First-principles data

As measured, ZnO (P63mc) has a = 3.25, c = 5.2 Å and a density of 5.7 g/cm³ (hexagonal, 293 K). When wurtzite ZnO is calculated with DFT-PBEsol, the lattice parameter a is 3.237 Å, the unit-cell edge length c is 5.225 Å, the crystal density is 5.698 g/cm^3 and the average nearest-neighbor distance ⟨dNN⟩ is 1.973 Å.

Experimentally, unstrained CuI (marshite, γ, sphalerite type, F-43m) has a density of 5.68 g/cm³. We ran PBE+D3(BJ) on anti-litharge CuI (+2% axial strain in the [110] direction) and found that its lattice parameter a is 4.039 Å, its unit-cell edge length c is 6.252 Å, its crystal density is 6.206 g/cm^3, its average nearest-neighbor distance ⟨dNN⟩ is 2.660 Å, its shortest I–X distance (X in the first shell) is 2.660 Å and its maximum distance from I to its first-shell neighbors is 2.660 Å.

We ran DFT (LDA) on ordered NaMg0.5Cd0.5 [P63/mmc] (+3% axial strain in the [1-100] direction) and found that its lattice parameter a is 5.089 Å, its unit-cell edge length c is 9.490 Å, its crystal density is 2.921 g/cm^3, its average nearest-neighbor distance ⟨dNN⟩ is 3.008 Å, its shortest Cd–X distance (X in the first shell) is 2.887 Å and its maximum distance from Cd to its first-shell neighbors is 3.432 Å.

We ran DFT-PBE on InGa2AlO6 [Cm] (-1% uniaxial strain along [001]) and found that its lattice parameter a is 12.65 Å, its cell parameter along the b axis is 3.131 Å, its unit-cell edge length c is 5.925 Å, its crystal density is 5.475 g/cm^3, its average nearest-neighbor distance ⟨dNN⟩ is 1.899 Å and its shortest Ga–X distance (X in the first shell) is 1.841 Å.

When Sn2ZrPb3O9 [P-3m1] is calculated with DFT-PBE, the lattice parameter a is 5.862 Å, the unit-cell edge length c is 7.187 Å, the crystal density is 8.495 g/cm^3 and the average nearest-neighbor distance ⟨dNN⟩ is 2.215 Å.

We ran PBE+D3(BJ) on NbScN2I2 [P-6m2] (-0.5% axial strain in the [0001] direction) and found that its lattice parameter a is 3.548 Å, its unit-cell edge length c is 10.63 Å, its crystal density is 6.014 g/cm^3, its average nearest-neighbor distance ⟨dNN⟩ is 2.277 Å, its shortest I–X distance (X in the first shell) is 2.848 Å and its maximum distance from I to its first-shell neighbors is 2.848 Å.

We ran DFT-PBE on FeBa2As2 [Ibam] and found that its lattice parameter a is 6.991 Å, its cell parameter along the b axis is 13.56 Å and its unit-cell edge length c is 6.338 Å.

We ran DFT-PBEsol on Y2Se2Te [I-4m2] (at 4 GPa) and found that its lattice parameter a is 4.198 Å, its unit-cell edge length c is 17.37 Å, its crystal density is 5.028 g/cm^3, its average nearest-neighbor distance ⟨dNN⟩ is 2.726 Å, its shortest Se–X distance (X in the first shell) is 2.639 Å and its maximum distance from Se to its first-shell neighbors is 2.742 Å.

We ran DFT-PBE on PdHfSi4 [Amm2] (at 4 GPa) and found that its lattice parameter a is 3.612 Å, its cell parameter along the b axis is 3.896 Å, its unit-cell edge length c is 12.90 Å, its crystal density is 7.270 g/cm^3, its average nearest-neighbor distance ⟨dNN⟩ is 2.560 Å and its mean distance d_avg of the 10 nearest atoms from the Pd site is 2.700 Å.

In the lab, Co2LaBaO6 (P4/mmm) shows a = 3.9, c = 7.716 Å (X-ray powder diffraction). When Co2LaBaO6 [P4/mmm] (spin-unpolarized) is calculated with DFT-PBEsol, the lattice parameter a is 3.804 Å, the unit-cell edge length c is 7.645 Å, the crystal density is 7.357 g/cm^3 and the average nearest-neighbor distance ⟨dNN⟩ is 2.050 Å.

We ran DFT-PBEsol on NbZrN2 [P-6m2] ((0001) in-plane biaxial strain of +0.5%) and found that its lattice parameter a is 3.057 Å, its unit-cell edge length c is 5.500 Å, its crystal density is 7.912 g/cm^3, its average nearest-neighbor distance ⟨dNN⟩ is 2.220 Å, its shortest Zr–X distance (X in the first shell) is 2.274 Å and its maximum distance from Zr to its first-shell neighbors is 2.274 Å.

When Ni3CoGe4 [Pm] (-3% axial strain in the [001] direction) is calculated with DFT-PBEsol, the lattice parameter a is 5.312 Å, the cell parameter along the b axis is 3.452 Å, the unit-cell edge length c is 5.627 Å, the crystal density is 8.459 g/cm^3, the average nearest-neighbor distance ⟨dNN⟩ is 2.315 Å and the shortest Ni–X distance (X in the first shell) is 2.304 Å.

As measured, unstrained InCuSe2 (chalcopyrite, I-42d) has a density of 5.77 g/cm³. When InCuSe2 [P-4m2] ((001) in-plane biaxial strain of -2%) is calculated with DFT-r2SCAN, the lattice parameter a is 4.044 Å, the unit-cell edge length c is 5.928 Å, the crystal density is 5.761 g/cm^3, the average nearest-neighbor distance ⟨dNN⟩ is 2.462 Å, the shortest Se–X distance (X in the first shell) is 2.413 Å and the maximum distance from Se to its first-shell neighbors is 2.608 Å.

We ran DFT-PBE on Y3AlO6 [Cm] and found that its lattice parameter a is 13.82 Å, its cell parameter along the b axis is 3.486 Å, its unit-cell edge length c is 5.982 Å, its crystal density is 4.827 g/cm^3, its average nearest-neighbor distance ⟨dNN⟩ is 2.063 Å and its conventional-cell β is 111.6 degrees.

Measurements on Ni3La4O8 (I4/mmm) find a = 3.971, c = 26.106 Å (diffraction). When trilayer nickelate Ni3La4O8 is calculated with DFT-PBE, the lattice parameter a is 3.966 Å, the unit-cell edge length c is 26.34 Å, the crystal density is 6.891 g/cm^3, the average nearest-neighbor distance ⟨dNN⟩ is 2.158 Å, the shortest La–X distance (X in the first shell) is 2.363 Å and the maximum distance from La to its first-shell neighbors is 2.639 Å.

We ran PBE+D3(BJ) on SnTiS4 [P-3m1] and found that its lattice parameter a is 3.530 Å, its unit-cell edge length c is 11.36 Å, its crystal density is 3.995 g/cm^3, its average nearest-neighbor distance ⟨dNN⟩ is 2.497 Å, its shortest S–X distance (X in the first shell) is 2.449 Å and its maximum distance from S to its first-shell neighbors is 2.546 Å.

In experiments on NbP (I41md), a = 3.334, c = 11.378 Å (β, NbAs type) and the density is 6.54 g/cm³ (tetragonal, theoretical density). We ran DFT-r2SCAN on NbP [I41md] and found that its lattice parameter a is 3.337 Å, its unit-cell edge length c is 11.45 Å, its crystal density is 6.454 g/cm^3 and its average nearest-neighbor distance ⟨dNN⟩ is 2.538 Å.

We ran DFT-PBE on Co7Mg4As6 [Im-3m] and found that its lattice parameter a is 7.771 Å.

When Ni2Na2CS [P4mm] ((001) in-plane biaxial strain of +1%) is calculated with DFT-PBEsol, the lattice parameter a is 3.589 Å, the unit-cell edge length c is 8.022 Å, the crystal density is 3.334 g/cm^3, the average nearest-neighbor distance ⟨dNN⟩ is 2.293 Å, the shortest S–X distance (X in the first shell) is 2.327 Å and the maximum distance from S to its first-shell neighbors is 2.327 Å.

When NiNaOF2 [P-1] is calculated with PBE+U, the lattice parameter a is 7.606 Å, the cell parameter along the b axis is 7.761 Å and the unit-cell edge length c is 9.992 Å.

When Ge3Si3N8 [Cc] (+2% biaxial strain in the (100) plane) is calculated with DFT-PBE, the lattice parameter a is 7.976 Å, the cell parameter along the b axis is 14.21 Å, the unit-cell edge length c is 5.941 Å, the crystal density is 4.085 g/cm^3, the average nearest-neighbor distance ⟨dNN⟩ is 1.778 Å and the shortest N–X distance (X in the first shell) is 1.736 Å.

When ordered Ge2.5Si0.5N4 [I-4] ((001) in-plane biaxial strain of -3%) is calculated with DFT-PBE, the lattice parameter a is 6.628 Å, the unit-cell edge length c is 6.993 Å, the crystal density is 5.442 g/cm^3, the average nearest-neighbor distance ⟨dNN⟩ is 1.807 Å, the shortest Si–X distance (X in the first shell) is 1.759 Å and the maximum distance from Si to its first-shell neighbors is 1.759 Å.

We ran DFT-PBEsol on Ta2WRu9 [P4/mmm] (+0.5% biaxial strain in the (001) plane) and found that its lattice parameter a is 3.858 Å, its unit-cell edge length c is 11.49 Å, its crystal density is 14.13 g/cm^3, its average nearest-neighbor distance ⟨dNN⟩ is 2.701 Å, its shortest W–X distance (X in the first shell) is 2.685 Å and its maximum distance from W to its first-shell neighbors is 2.728 Å.

When ZnFeC2O6 [P-1] is calculated with PBE+U, the lattice parameter a is 4.716 Å, the cell parameter along the b axis is 4.742 Å and the unit-cell edge length c is 5.825 Å.

We ran DFT-PBEsol on Cd4MgSe2Te3 [I-4m2] (-0.75% axial strain in the [110] direction) and found that its lattice parameter a is 4.475 Å, its unit-cell edge length c is 31.15 Å, its crystal density is 5.404 g/cm^3, its average nearest-neighbor distance ⟨dNN⟩ is 2.708 Å, its shortest Mg–X distance (X in the first shell) is 2.593 Å and its maximum distance from Mg to its first-shell neighbors is 2.593 Å.

We ran DFT-PBE on ZnCdMgTe3 [P3m1] ((0001) in-plane biaxial strain of +0.5%) and found that its lattice parameter a is 4.566 Å, its unit-cell edge length c is 11.16 Å, its crystal density is 4.820 g/cm^3, its average nearest-neighbor distance ⟨dNN⟩ is 2.763 Å, its shortest Mg–X distance (X in the first shell) is 2.803 Å and its maximum distance from Mg to its first-shell neighbors is 2.814 Å.

We ran rev-vdW-DF2 on Mo3W2NbS6Se6 [P-62m] and found that its lattice parameter a is 5.655 Å, its unit-cell edge length c is 12.54 Å, its crystal density is 6.767 g/cm^3, its average nearest-neighbor distance ⟨dNN⟩ is 2.481 Å, its shortest W–X distance (X in the first shell) is 2.425 Å and its maximum distance from W to its first-shell neighbors is 2.425 Å.

When Fe3PdF8 [P1] is calculated with PBE+U, the lattice parameter a is 5.249 Å, the cell parameter along the b axis is 5.252 Å and the unit-cell edge length c is 5.258 Å.

We ran DFT-PBEsol on In3Au3Ti2 [Amm2] (at 3 GPa) and found that its lattice parameter a is 4.693 Å, its cell parameter along the b axis is 6.050 Å, its unit-cell edge length c is 10.06 Å, its crystal density is 11.99 g/cm^3, its average nearest-neighbor distance ⟨dNN⟩ is 2.828 Å and its shortest In–X distance (X in the first shell) is 2.854 Å.

Experiment gives unstrained MgNaSb (P4/nmm) a = 4.653, c = 7.64 Å (diffraction). We ran DFT-PBE on MgNaSb [P4/nmm] ((001) in-plane biaxial strain of -2.4%) and found that its lattice parameter a is 4.546 Å, its unit-cell edge length c is 7.803 Å, its crystal density is 3.482 g/cm^3, its average nearest-neighbor distance ⟨dNN⟩ is 3.003 Å, its shortest Mg–X distance (X in the first shell) is 2.895 Å and its maximum distance from Mg to its first-shell neighbors is 3.600 Å.

We ran DFT-PBEsol on Al2Ga3InN6 [P3m1] and found that its lattice parameter a is 3.210 Å, its unit-cell edge length c is 15.74 Å, its crystal density is 5.461 g/cm^3 and its average nearest-neighbor distance ⟨dNN⟩ is 1.937 Å.

When NiScO3 [P4mm] (at 1.5 GPa) is calculated with DFT-PBEsol, the lattice parameter a is 3.565 Å, the unit-cell edge length c is 4.048 Å, the crystal density is 4.895 g/cm^3, the average nearest-neighbor distance ⟨dNN⟩ is 1.898 Å, the shortest O–X distance (X in the first shell) is 1.814 Å and the maximum distance from O to its first-shell neighbors is 1.911 Å.